DFT (LDA) predicts that HfTi<sub>2</sub>Se<sub>6</sub> [C2/m, monoclinic] has an electronic DOS in a window of about ±0.2 eV centered on the Fermi energy of 0.241 states/eV per atom. HISS gives CsGeBiI<sub>6</sub> [P312, trigonal] a K<sub>0</sub> of 9 GPa. SevenNet-0 (machine-learned potential) predicts that La2NiSn [Pnma] (remark: doubtful: it relaxed to a cell whose proportions differ from the given one's by over 8%) has a formation energy from the elements of -0.62 eV/atom. DD-r²SCANH predicts that CsTaF6 [R-3m] (on the lattice of RbTaF6) has a calculated energy band gap of 12.07 eV. r²SCAN+D3(BJ) gives C15H15N3O2 [P-1] a hole conductivity effective mass (directional harmonic mean) of 2.865 m₀. SOGGA11 predicts that TaWCo3Cu [R3m] has an average volume per atom of 13.0 Å^3/atom. DFT (LDA) gives U4ReOsAl6 [P-3m1] (+4.5% uniaxial strain along [0001], other dimensions held) an electronic DOS in a window of about ±0.4 eV centered on the Fermi energy of 1.702 states/eV per atom, a spin polarisation of the electronic states near the Fermi level of 32.52 %, a maximum spin magnetic moment on a single atom of 1.634 μ_B, a strain energy per atom of 23.86 meV per atom and a σ (uniaxial, tension positive) of 9.673 GPa. PET-OMat-S (machine-learned potential) predicts that Ge<sub>3</sub>SnSe<sub>2</sub>Te<sub>2</sub> [P4mm, tetragonal] (under uniaxial strain of -0.8% in the [110] direction) has a strain energy per atom of 0.735 meV per atom and a σ (uniaxial, tension positive) of -1.041 GPa. PBEsol+SOC predicts that FeS [P-6m2, hexagonal] (under 3 GPa pressure) (remark: not the ground state) has a net magnetization of 1.02 μ_B/atom. PBEsol+SOC gives HfSc2Cu [P4/mmm] an electronic DOS in a window of about ±0.2 eV centered on the Fermi energy of 1.034 states/eV per atom. DFT-PBEsol predicts that Li<sub>2</sub>MgY<sub>3</sub>S<sub>6</sub> [C2/m, monoclinic] has a formation energy from the elements of -1.88 eV/atom. AM05 predicts that La<sub>2</sub>Mn<sub>4</sub>RhB<sub>4</sub> [Fmmm, orthorhombic] (remark: doubtful: it includes the strain energy of another functional's geometry) has a formation energy from the elements of -0.35 eV/atom. DFT-PBEsol predicts that Cd<sub>2</sub>Be<sub>2</sub>SSe<sub>3</sub> [P3m1, trigonal] has a θ<sub>D</sub> from elastic constants of 258.1 K. N12 gives CaLaPt<sub>2</sub>Si<sub>4</sub> [Amm2, orthorhombic] (lattice parameters set to CaLaNi<sub>2</sub>Si<sub>4</sub> values) a calculated energy band gap of 0.00 eV. HSEsol gives Ti10SeS7 [P1] (on the lattice of Pt10SeS7) a calculated energy band gap of 0.00 eV. MACE-MPA-0 (machine-learned potential) predicts that Ti<sub>2</sub>Pt<sub>6</sub>B [Fm-3m, cubic] has a formation energy from the elements of -0.62 eV/atom. DFT-PBEsol gives La2O2PdSb2Zn [P-4m2] a formation energy from the elements of -1.84 eV/atom. DFT (r2SCAN) gives MoPt<sub>4</sub>Ni<sub>4</sub> [I4/mmm, tetragonal] (remark: doubtful: it includes the strain energy of another functional's geometry) a formation energy from the elements of -0.08 eV/atom. DFT-PBEsol predicts that GaTaO4 [Imm2] has a mean clamped-ion dielectric constant of 5.256 and a zero-frequency electronic refractive index (directional average) of 2.293. HSE06+D3 gives C<sub>6</sub>H<sub>4</sub>F<sub>4</sub>I<sub>2</sub>N<sub>2</sub> [P-1, triclinic] an average volume per atom of 15.2 Å^3/atom. As measured, it has a volume of 15.10 Å³/atom (180 K, diffraction). vdW-DF2 predicts that RbMnSb [P4/nmm, tetragonal] has a conduction-band effective mass of 1.71 m₀. HSE06+BSE gives MgHfPb<sub>2</sub>O<sub>6</sub> [F-43m, cubic] an optical transition energy (median) of 5.893 eV. vdW-DF3-opt2 gives Pd<sub>5</sub>PbP [P4/mmm, tetragonal] a formation energy from the elements of -0.40 eV/atom. AM05 predicts that HfRh [Pmma, orthorhombic] has a calculated energy band gap of 0.00 eV. As measured, HfRh (phase not stated) has a band gap of 0 eV (a metal, no gap). HISS predicts that A15 Nb<sub>3</sub>Sn [Pm-3n, cubic] (under uniaxial strain of +2.4% in the [001] direction, other dimensions fixed) has an electronic DOS in a window of about ±0.2 eV centered on the Fermi energy of 0.883 states/eV per atom, a strain energy per atom of 4.133 meV per atom and a σ (uniaxial, tension positive) of 5.367 GPa. hybrid DFT (HSE06) gives C<sub>6</sub>GeSi<sub>5</sub> [P3m1, trigonal] a calculated energy band gap of 0.00 eV. HISS gives NbWMo<sub>2</sub> [Fm-3m, cubic] (lattice parameters set to NbWCr<sub>2</sub> values) an electronic DOS in a window of about ±0.2 eV centered on the Fermi energy of 0.344 states/eV per atom. DFT-PBEsol predicts that Ba<sub>3</sub>Bi<sub>2</sub>P<sub>4</sub> [C2/c, monoclinic] (lattice parameters set to Ba<sub>3</sub>In<sub>2</sub>P<sub>4</sub> values) has an electronic DOS in a window of about ±0.4 eV centered on the Fermi energy of 0.361 states/eV per atom. optB86b-vdW predicts that Ru<sub>8</sub>Ge [I4/mmm, tetragonal] has an average volume per atom of 13.7 Å^3/atom. DFT (r2SCAN) predicts that MgAu<sub>2</sub>Ga [Fm-3m, cubic] has an electronic DOS in a window of about ±0.2 eV centered on the Fermi energy of 0.267 states/eV per atom. DFT (r2SCAN) predicts that Hf<sub>8</sub>NiCo<sub>3</sub> [P4/mmm, tetragonal] ((001) in-plane biaxial strain of +2.25%, no out-of-plane cell relaxation) has a net magnetization of 0.29 μ_B/atom. DFT-PBEsol gives CrZn3 [I4/mmm] (spins ferromagnetic) an electronic DOS in a window of about ±0.4 eV centered on the Fermi energy of 0.521 states/eV per atom, a spin polarisation of the electronic states near the Fermi level of -5.90 % and a maximum spin magnetic moment on a single atom of 2.637 μ_B.